Calculated properties

compound  space group  case  theory  result  expt.
Li2TaNbO6  C2  +0.5% [010] uniaxial strain  DFT (PBE)  lattice constant a 5.090 Å; lattice constant b 9.771 Å; lattice constant c 5.145 Å; density 5.060 g/cm³; mean distance to the nearest neighbour 1.983 Å; shortest distance from Nb to its first shell of neighbours 1.956 Å  -
demicheleite-(I) (bismuth sulfoiodide)  Pnma  -4.5% [100] uniaxial strain  r²SCAN+D3(BJ)  lattice constant a 8.217 Å; lattice constant b 4.189 Å; lattice constant c 10.64 Å; density 6.674 g/cm³; mean distance to the nearest neighbour 2.806 Å; shortest distance from S to its first shell of neighbours 2.596 Å  BiSI (Pnma): a = 8.516, b = 4.176, c = 10.264 Å (powder, 300 K, synchrotron XRD, on the paper's own axes); unstrained BiSI (paraelectric phase I, Pnma): density = 6.6 g/cm³